Crystal  Symmetry  System  observed  Theory  Calculated lowest direct band-gap energy E_dir [eV]
ScInSi2O7  C2  -  -  HSE06  5.478
cubic perovskite strontium hafnium oxide  -  -  SrHfO3 (Pnma): band gap 6.1 eV (film, spectroscopic ellipsometry)  r2SCAN0  6.811
Al5P3As2  R3m  +4.5% biaxial strain in the (0001) plane, other dimensions held  -  PBEsol  1.603
YTaO4  P21  +0.8% biaxial strain in the (001) plane  unstrained YTaO4 (C2/c): optical gap 5.0 eV (single crystal, absorption edge from Tauc plots of polarized transmittance)  HSE06@PBE  5.173
InScN2  R-3m  -  -  PBE0  4.439
aluminium nitride  F-43m  +1.5% uniaxial strain along [111]  AlN (F-43m): smallest direct gap 5.93 eV (film, spectroscopic ellipsometry)  B3PW91  5.739
ZrO2  Pca21  -  ZrO2 (monoclinic, P21/c): smallest direct gap 5.3 eV (electron energy loss spectroscopy)  LDA  3.921
beta-indium(II) selenide  P63/mmc  -0.8% biaxial strain in the (0001) plane  unstrained InSe (P63/mmc): band gap 1.28 eV  PBE+D3  0.352